Calculated properties

* InN (F-43m), at 5 GPa: AM05 (remark: without LO-TO splitting) highest-frequency Γ mode without LO–TO splitting 473 1/cm; vs lab value: InN (F-43m): highest zone-centre phonon 457 cm⁻¹ (film, Raman scattering)
* HfSn₂O₆ (P3̄1m, No. 162), -1.2% [0001] uniaxial strain: r²SCAN (remark: without LO-TO splitting) highest-frequency Γ mode without LO–TO splitting 729 1/cm
* Mg₂ScSn (P4/mmm, No. 123), (001) biaxial strain, ε = +1.2%: WC (remark: without LO-TO splitting) highest-frequency Γ mode without LO–TO splitting 270 1/cm
* YInF₄ (C2/c, No. 15): PET-MAD-S 1.6 (machine-learned potential) (remark: without LO-TO splitting) highest-frequency Γ mode without LO–TO splitting 541 1/cm
* 2H-WSe₂ (P6₃/mmc, No. 194): rev-vdW-DF2 (remark: without LO-TO splitting) highest-frequency Γ mode without LO–TO splitting 300 1/cm; vs lab value: highest zone-centre phonon 310 cm⁻¹ (resonant Raman scattering)
* Mg₂GeO₄ (Imma, No. 74): rigid-ion Morse (force field) (remark: without LO-TO splitting) highest-frequency Γ mode without LO–TO splitting 887 1/cm; vs lab value: Mg2GeO4 (Fd-3m): highest zone-centre phonon 777 cm⁻¹ (powder, Raman)
* RbC (P6̄2m, No. 189): r²SCAN (remark: without LO-TO splitting) highest-frequency Γ mode without LO–TO splitting 1884 1/cm
* alpha-CaF₂, sheared by +3.38% between the [110] and [001] axes: vdW-DF3-opt1 (remark: without LO-TO splitting) highest-frequency Γ mode without LO–TO splitting 331 1/cm; vs lab value: unstrained CaF2 (fluorite, Fm-3m): highest zone-centre phonon 323 cm⁻¹ (single crystal, 300 K, Raman spectroscopy)